When Y₂GeBr₂ [R3̄m, No. 166] is calculated with r2SCAN+D3(BJ), the calculated band gap is 0.39 eV.
Measurements on unstrained Sn (Fd-3m) find a band gap of 0 eV (at an unstated temperature). We ran HSE12s on alpha-Sn [Fd-3m] (+6.75% shear strain between [110] and [001]) and found that its calculated band gap is 0.00 eV.
We ran HSE06 on CrCu₅ [Cmmm, No. 65] (remark: not the ground state) and found that its calculated band gap is 0.00 eV.
We ran revPBE0 on Cu2CdSnTe4 [I-42m] (+1.6% uniaxial strain along [001]) and found that its calculated band gap is 1.35 eV.
We ran HSE06 on GeSi₆C [P3m1, No. 156] (+1% (0001) biaxial strain) and found that its calculated band gap is 0.00 eV.
We ran HSE06 on Ca₂TaNbO₇ [Cm, No. 8] and found that its calculated band gap is 5.90 eV.
We ran PBEsol on VCoGe [F-43m] and found that its calculated band gap is 0.68 eV.
When SnSi₃ [P4̄m2, No. 115] (under an applied pressure of 1 GPa) is calculated with r2SCAN, the calculated band gap is 0.36 eV.
We ran HSE03 on K₂BaTa₂O₇ [I4/mmm, No. 139] and found that its calculated band gap is 3.23 eV.
We ran HSE06 on W₃Al₂ [P4/mbm, No. 127] and found that its calculated band gap is 0.00 eV.
We ran r2SCAN+rVV10 on spinel nickel germanate (under an applied pressure of 8 GPa) and found that its calculated band gap is 2.23 eV.
When CaAuInGa [C2/m, No. 12] (under an applied pressure of 1.5 GPa) is calculated with PBEsol, the calculated band gap is 0.00 eV.
We ran PBEsol0 on In₂Ga₂S₂TeSe [Pm, No. 6] and found that its calculated band gap is 2.58 eV.
When Cu₂ZnSiSe₂Te₂ [C2, No. 5] is calculated with mBEEF, the calculated band gap is 0.81 eV.
When MgCdSe₂ [Pmmn, No. 59] is calculated with r2SCAN+D4, the calculated band gap is 1.01 eV.
In the lab, SiC (P63mc) shows a band gap of 2.86 eV (8H, indirect, exciton gap). When 8H-silicon carbide is calculated with r2SCAN, the calculated band gap is 2.14 eV.
As measured, unstrained BiO2 (C2/c) has an optical gap of 2.0 eV (at an unstated temperature). When BiO₂ (bismuth dioxide) [C2/c, No. 15] (ε_[001] = +1%, uniaxial) is calculated with HSE06, the calculated band gap is 2.23 eV.
When LaCdSi [Cmcm, No. 63] is calculated with PBEsol, the calculated band gap is 0.00 eV.
When Ca3NP [P63/mmc] is calculated with OFR2, the calculated band gap is 0.82 eV.
When CdHgS₂ [I4̄2d, No. 122] is calculated with HSE06, the calculated band gap is 1.22 eV.
We ran r2SCAN on K₂NaLiSSe [Pmm2, No. 25] and found that its calculated band gap is 3.11 eV.
When Cd4ZnSTe4 [R3m] (-1% biaxial strain in the (11-20) plane) is calculated with LDA, the calculated band gap is 0.25 eV.
When Ru₂PtAl₃ [P4/mmm, No. 123] is calculated with PBEsol, the calculated band gap is 0.00 eV.
When Ca2SiO4 [P21/m] is calculated with LDA (remark: doubtful), the calculated band gap is 4.36 eV.